DFT results

| compound | space group | system | theory | remark | result | measured |
|---|---|---|---|---|---|---|
| monoclinic TiGeO4 | P2_1/c | - | SCAN | doubtful: it includes the strain energy of another functional's geometry | formation energy -2.59 eV per atom | - |
| hexagonal InVTiC | P6_3mc | - | r²SCAN | - | elastic constant C33 265.4 GPa; elastic constant C44 102.0 GPa; Poisson's ratio (Hill average) 0.220; longitudinal speed of sound in a polycrystal 6.310 km/s; transverse speed of sound in a polycrystal 3.779 km/s; elastic Debye temperature 515.1 K | - |
| LaGa2 | P6/mmm | +1% uniaxial strain along [1-100] | LDA | - | volume 22.7 Å³ per atom | unstrained LaGa2 (P6/mmm): volume = 23.71 Å³/atom (diffraction) |
| tetragonal In (indium metal) | I4/mmm | - | r²SCAN | - | volume 26.3 Å³ per atom | volume = 26.02 Å³/atom (diffraction) |